When Na6MgSe3S [P6_3mc, hexagonal] is calculated with r²SCAN+rVV10, the average volume per atom is 24.0 A^3/atom.
When Nb2NiOs5 [Pmmn] is calculated with r²SCAN, the average volume per atom is 14.5 A^3/atom.
We ran r²SCAN+U on FeMoO4(OH) [C2/c, monoclinic] and found that its average volume per atom is 12.8 A^3/atom.
In the lab, Tl2TeCl6 (Fm-3m) shows a volume of 28.68 Å³/atom (diffraction). When Tl2TeCl6 [Fm-3m, cubic] is calculated with HSEsol, the average volume per atom is 28.1 A^3/atom.
We ran r²SCAN on Cs2MgGe4 [F-43m, cubic] and found that its average volume per atom is 32.2 A^3/atom.
When ZrFeRu4Ge2 [I4_1/amd, tetragonal] is calculated with r²SCAN+rVV10, the average volume per atom is 14.1 A^3/atom.
As measured, CoSbS (Pmn21) has a volume of 17.15 Å³/atom (diffraction). When cobalt antimony sulfide (CoSbS) [P3m1, trigonal] is calculated with r²SCAN, the average volume per atom is 20.2 A^3/atom.
We ran r²SCAN on AcS [Fm-3m] and found that its average volume per atom is 28.4 A^3/atom.
We ran r²SCAN+rVV10 on cesium tellurate (Cs2TeO4) [Pnma, orthorhombic] and found that its average volume per atom is 22.9 A^3/atom.
When Cd3AsAt3 [Amm2] is calculated with r²SCAN+rVV10, the average volume per atom is 39.8 A^3/atom.
We ran r²SCAN+rVV10 on La(CO3)(OH) [Imm2] and found that its average volume per atom is 11.9 A^3/atom.
When CsAuCl2 [Pa-3, cubic] is calculated with r²SCAN, the average volume per atom is 38.7 A^3/atom.